Task: estimate the PBEsol result for monoclinic Ge3Sn2SiN8 (Pm, No. 6).
Answer: volume 13 Å³/atom

Task: estimate the PET-MAD-S 1.6 (machine-learned potential) result for cubic PtSe (Fm-3m, No. 225).
Answer: volume 18 Å³/atom

Task: estimate the PBEsol result for 21R-SiC (R3m) (+1.5% uniaxial strain along [0001]).
Answer: volume 10 Å³/atom
In the lab, unstrained SiC (P3m1) shows a volume of 10.34 Å³/atom (diffraction).

Q: What does PBEsol give for cubic Al2Mg (Fd-3m, No. 227) (biaxial ε_∥ = +1.5%, (001) plane)?
A: The volume is 19 Å³/atom.

Task: estimate the PBEsol result for Ga3AlO6 (Cm) (+3% uniaxial strain along [001]).
Answer: volume 10 Å³/atom

Task: estimate the PBEsol result for orthorhombic Si2GeO6 (C222, No. 21) (biaxial ε_∥ = -1.6%, (001) plane).
Answer: volume 14 Å³/atom

Task: estimate the MACE-MPA-0 (machine-learned potential) result for Cd4SeTe3 (P3m1).
Answer: volume 35 Å³/atom

Task: estimate the PET-OMat-S (machine-learned potential) result for wurtzite CdS (P63mc, No. 186).
Answer: volume 26 Å³/atom
As measured, it has a volume of 25.12 Å³/atom (diffraction).

Task: estimate the PET-OMat-S (machine-learned potential) result for HfNbO4 (P-4m2).
Answer: volume 11 Å³/atom

Q: What does SevenNet-l3i5+D3(BJ) (machine-learned potential) give for tetragonal Sn3ZnO4 (I4mm, No. 107)?
A: The volume is 17 Å³/atom.

Task: estimate the MACE-MPA-0 (machine-learned potential) result for orthorhombic Ti2CaBaO6 (Pmm2, No. 25).
Answer: volume 13 Å³/atom

Task: estimate the PBEsol result for WMoO6 (P21) (+3% uniaxial strain along [100]).
Answer: volume 14 Å³/atom

Task: estimate the optB88-vdW result for trigonal HfSSe (P3m1, No. 156).
Answer: volume 24 Å³/atom

Q: What does MACE-MPA-0 (machine-learned potential) give for W3Ni2Al4 (C222)?
A: The volume is 14 Å³/atom.

Q: What does PET-MAD-S 1.6 (machine-learned potential) give for trigonal Zn2HgCd3Te6 (P3m1, No. 156) (under 6 GPa)?
A: The volume is 29 Å³/atom.

Q: What does PBEsol give for cubic PtNa2I6 (Fm-3m, No. 225)?
A: The volume is 36 Å³/atom.

Q: What does PET-OMat-S (machine-learned potential) give for cubic NbFeCaSrO6 (F-43m, No. 216)?
A: The volume is 12 Å³/atom.

Q: What does LDA give for trigonal SiGe (P3m1, No. 156)?
A: The volume is 21 Å³/atom.

Task: estimate the PBE result for rhombohedral GaIn3O6 (R3, No. 146).
Answer: volume 12 Å³/atom

Q: What does rev-vdW-DF2 give for HgZnSe2 (C2/m)?
A: The volume is 22 Å³/atom.

Task: estimate the PBE+D3(BJ) result for monoclinic PtSSe (C2/m, No. 12) (biaxial ε_∥ = +1.5%, (010) plane).
Answer: volume 19 Å³/atom

Task: estimate the PET-MAD-S 1.6 (machine-learned potential) result for hexagonal CuCaP (P63/mmc, No. 194) (biaxial ε_∥ = +1.5%, (0001) plane).
Answer: volume 19 Å³/atom

Q: What does PBE give for trigonal InBN2 (P3m1, No. 156)?
A: The volume is 11 Å³/atom.

Task: estimate the PET-OMat-S (machine-learned potential) result for tetragonal Al2CuRu (P4/mmm, No. 123) (biaxial ε_∥ = -3%, (100) plane).
Answer: volume 13 Å³/atom

Q: What does PBE+U give for monoclinic NiFe2As2O8 (P21/c, No. 14)?
A: The volume is 13 Å³/atom.

Task: estimate the CHGNet 0.3.0 (machine-learned potential) result for hexagonal FeLuO3 (P63cm, No. 185) (-1.6% uniaxial deformation along [0001]).
Answer: volume 12 Å³/atom
In the lab, unstrained FeLuO3 (Pnma) shows a volume of 10.94 Å³/atom (diffraction).

Task: estimate the r2SCAN result for KPbCl3 (Pm-3m).
Answer: volume 36 Å³/atom

Task: estimate the PBE result for trigonal Mo7WN8 (P3m1, No. 156).
Answer: volume 10 Å³/atom

Q: What does PET-OMat-S (machine-learned potential) give for trigonal NbTaN2 (P3m1, No. 156)?
A: The volume is 13 Å³/atom.

Task: estimate the PBE+D3(BJ) result for monoclinic BiSbSe3 (Cm, No. 8).
Answer: volume 27 Å³/atom

Task: estimate the PBE result for VGeSi (F222) (+2.4% biaxial strain in the (010) plane).
Answer: volume 14 Å³/atom

Task: estimate the rev-vdW-DF2 result for orthorhombic B2NP (Pmm2, No. 25).
Answer: volume 13 Å³/atom